Simulation summary

Compound & Symmetry & Case & Theory & Remark & Result & experimental value \\
\hline
MgCaSrTe$_{3}$ & C2/c, #15 & - & DFT (PBEsol) & - & transverse acoustic velocity v$_{T}$ in polycrystalline form 2.225 km s⁻¹; Debye characteristic temperature from elastic data 234.1 K & - \\
Ag2CdSiS4 & I-42m & - & HISS & - & calculated electronic band gap 2.66 eV & Ag2CdSiS4 (Pmn21): band gap 2.56 eV (powder, diffuse reflectance) \\
zinc-blende CdTe & F-43m & - & Stillinger-Weber (force field) & - & average volume per atom 34.0 Å³ per atom & volume 34.01 Å³/atom (diffraction) \\
Pd$_{3}$Se$_{2}$ & R32, #155 & - & vdW-DF & - & average volume per atom 21.0 Å³ per atom & - \\
Co$_{4}$MoTa & F$\bar{4}$3m, #216 & - & hybrid DFT (HSE06) & doubtful: a missing or small moment may come from starting with too little spin, or none & DOS within ~0.2 eV of E$_{F}$ 0.925 states/eV per atom & - \\
ZrV4W & F-43m & at 3 GPa & hybrid DFT (HSE06) & - & calculated electronic band gap 0.00 eV & - \\
GaInPAs & Pmm2, #25 & - & hybrid DFT (HSE06) & - & calculated electronic band gap 1.13 eV & - \\
RbB$_{2}$NbO$_{6}$ & R$\bar{3}$, #148 & - & N12 & - & C$_{33}$ 27.14 GPa; C$_{44}$ 9.76 GPa; Poisson's ratio ν$_{H}$ in the Hill approximation 0.249; polycrystalline longitudinal elastic wave velocity v$_{l}$ 4.925 km s⁻¹; transverse acoustic velocity v$_{T}$ in polycrystalline form 2.846 km s⁻¹; Debye characteristic temperature from elastic data 397.2 K & - \\
Na2Be2PAs & P-6m2 & - & PET-OMat-S (machine-learned potential) & - & average volume per atom 18.2 Å³ per atom & - \\
In$_{2}$LuTe$_{2}$S$_{2}$ & Cm, #8 & - & DFT (r2SCAN) & - & mass per unit volume 6.127 g/cm3; mean nearest-neighbour distance 2.756 Å; cell parameter a 13.58 Å; lattice constant b 4.058 Å; c lattice constant 7.214 Å; angle β between the conventional lattice vectors a and c 99.12 degrees & - \\
AuCaBaSb & F$\bar{4}$3m, #216 & - & DFT (PBEsol) & - & lowest optical-branch frequency at the BZ center (negative for an imaginary mode) 43.28 cm^-1; n$_{e}$ − n$_{o}$ 0.000 & - \\
MoRe$_{2}$Ti & Fm$\bar{3}$m, #225 & - & DFT (r2SCAN) & - & calculated electronic band gap 0.00 eV & - \\